DFT results

CrNi5Ir2 in Pbam was studied in DFT-r2SCAN, where its states at Fermi level with spin-orbit coupling equals 1.10 per eV per atom and its cohesive energy with spin-orbit coupling equals 4.89 eV/atom. SnCu5 in Cmmm, orthorhombic was studied in DFT-r2SCAN, where its states at the Fermi level per eV per atom of its element (Cu 3d) equals 0.090, its states at the Fermi level per eV per atom of its element (Sn 5s) equals 0.073 and its states at the Fermi level per eV per atom of its element (Sn 5p) equals 0.48. HfZnCu2S4 in I-42m, tetragonal was studied in r2SCAN shifted to the HSE06 gap, where its calculated onset above band gap equals 0.37 eV, its onset of direct absorption at 10 per μm equals 3.22 eV, its direct absorption at 589 nm equals 0.00 per μm and its efficiency of an ideal solar cell 0.5 μm thick by direct absorption equals 8.8 %. Within DFT-r2SCAN, Sc3Mg4Au4 in Immm is found to have a states at Fermi level with spin-orbit coupling of 0.46 per eV per atom. ZrBr4 in P2/c, monoclinic was studied in DFT-HSE06, where its calculated band gap equals 3.8 eV. Within DFT-r2SCAN, Sn3ZnRu2Mg3 in P-62m, hexagonal is found to have a permittivity at 633 nm (ε1) of 6.7 and a permittivity at 633 nm (ε2) of 19. AuHf2P in R-3m, rhombohedral was studied in DFT-r2SCAN, where its formation energy equals -0.9 eV/atom. Within r2SCAN+U, RbLi2CeBr6 in R-3 is found to have an energy above hull of 31 meV/atom and a density of 3.31 g/cm³. Within DFT-HSE06, ScZnTlF6 in Imma, orthorhombic is found to have a calculated band gap of 6.0 eV. Zn2AgMg6 in P-3m1, trigonal was studied in DFT-r2SCAN, where its bulk modulus equals 52 GPa. Within DFT-r2SCAN, NaGe in P21/c, monoclinic is found to have an electron density of states mass of 0.32 m_e, an effective density of conduction states at 300 K of 4.5e+18 per cm³, a distance to the next conduction band of 0.07 eV, a hole mass of 0.96 m_e, a hole density of states mass of 1.6 m_e and an effective density of valence states at 300 K of 5.1e+19 per cm³. NpV2PoO8 in Imm2 was studied in DFT-r2SCAN, where its magnetisation equals 0.34 T. Experiment gives C3H5N9O3 (P21) a volume of 9.95 Å³/atom (100 K, diffraction). Within r2SCAN+rVV10, C3H5N9O3 in P21, monoclinic is found to have a volume of 10 Å³/atom. Within DFT-r2SCAN, Zr3Cu4Si4 in Immm is found to have an elastic constant (C11) of 278 GPa, an elastic constant (C12) of 118 GPa, an elastic constant (C13) of 86.1 GPa, an elastic constant (C22) of 257 GPa, an elastic constant (C23) of 78.5 GPa and an elastic constant (C33) of 310 GPa. Ba2PdAu2 in C2/m was studied in DFT-r2SCAN, where its absorption of a small sphere in water (400 to 700 nm) equals 23 μm²/μm³ and its absorption of a small sphere in water (700 to 1350 nm) equals 9.3 μm²/μm³. LaMgAuSn in F-43m was studied in DFT-r2SCAN, where its electrons per atom (filled shells, La 5d) equals 2.5, its band centre from the Fermi level (filled shells, La 5d) equals -2.84 eV, its electrons per atom (filled shells, La 4f) equals 0.2, its band centre from the Fermi level (filled shells, La 4f) equals -1.62 eV, its electrons per atom (filled shells, Au 5d) equals 9.7 and its band centre from the Fermi level (filled shells, Au 5d) equals -4.54 eV. Within r2SCAN+U, CoCr(PO4)2 in P21/m is found to have an energy above hull of 36 meV/atom and a density of 3.81 g/cm³. Within DFT-r2SCAN, Sc4GeSbSe2 in P2/m, monoclinic is found to have an absorption of a small sphere in water (400 to 700 nm) of 16 μm²/μm³ and an absorption of a small sphere in water (700 to 1350 nm) of 6.0 μm²/μm³. Within r2SCAN+rVV10, C5H8ClN5O6 in P-1 is found to have a volume of 9 Å³/atom. Mg3Ta6O11 in P-3m1 was studied in r2SCAN + spin-orbit coupling, where its valence spin splitting equals 0.00 meV, its valence spin splitting coefficient α equals 0.00 eV Å, its conduction spin splitting equals 0.00 meV and its conduction spin splitting coefficient α equals 0.00 eV Å. Within DFT-HSE06, LiAsF6 in R-3, rhombohedral is found to have a calculated band gap of 8.4 eV. Within r2SCAN+rVV10, Ce3NaRb4Se8 in R-3m, rhombohedral is found to have a states at the Fermi level per eV per atom of its element (Ce 5d) of 0.005, a states at the Fermi level per eV per atom of its element (Ce 4f) of 4.91 and a states at the Fermi level per eV per atom of its element (Se 4p) of 0.004. Within DFT-r2SCAN, SnErGe in Cmcm, orthorhombic is found to have a nearest neighbours (Ge–Ge) of 2.63 Å, a nearest neighbours (Sn–Sn) of 2.92 Å and a nearest neighbours (Er–Ge) of 3.00 Å. Within DFT-r2SCAN, Rh6NiCr in P4/mmm, tetragonal is found to have a resistivity times mean free path along worst axis of 6.08 ×10⁻¹⁶ Ω m² and a spin polarisation of current of -35 %. BaHgSe2O6 in R-3, rhombohedral was studied in DFT-r2SCAN, where its mean electron effective mass equals 1.30 m_e. C5H8N4O in P21/c was studied in r2SCAN+rVV10, where its formation energy equals -0.2 eV/atom. C34H26Co2N8O10 in P-1, triclinic was studied in r2SCAN+rVV10, where its electrons per atom (filled shells, Co 3d) equals 7.2, its band centre from the valence band top (filled shells, Co 3d) equals -1.69 eV, its electrons per atom (filled shells, C 2p) equals 2.6, its band centre from the valence band top (filled shells, C 2p) equals -5.69 eV, its electrons per atom (filled shells, O 2p) equals 4.8 and its band centre from the valence band top (filled shells, O 2p) equals -4.02 eV. Within DFT-r2SCAN, AlMnCa2Se5 in Cmc21, orthorhombic is found to have an elastic constant (C11) of 102 GPa, an elastic constant (C12) of 29.2 GPa, an elastic constant (C13) of 25.2 GPa, an elastic constant (C22) of 53.9 GPa, an elastic constant (C23) of 40.2 GPa and an elastic constant (C33) of 58.5 GPa. Within r2SCAN+U shifted to the HSE06 gap, V3O2F5 in Immm, orthorhombic is found to have a calculated onset above band gap of 0.56 eV, an onset of direct absorption at 10 per μm of 4.15 eV, a direct absorption at 589 nm of 0.00 per μm and an efficiency of an ideal solar cell 0.5 μm thick by direct absorption of 6.3 %. ZnZrSc4 in P4/mmm, tetragonal was studied in DFT-r2SCAN, where its unscreened plasma energy of free electrons equals 2.81 eV, its least unscreened plasma energy over polarisations equals 2.31 eV, its lowest plasmon equals 13.73 eV, its plasmonic quality −ε1/ε2 at 633 nm equals 0.30, its sunlight absorbed by an opaque piece equals 42 % and its daylight through a 10 nm film equals 36 %. CrGaCuO4 in P4122, tetragonal was studied in DFT-HSE06, where its calculated least direct gap equals 2.36 eV. Within DFT-r2SCAN, PdMg3Sr in Pm-3m, cubic is found to have a permittivity at 633 nm (ε1) of -1.6 and a permittivity at 633 nm (ε2) of 14.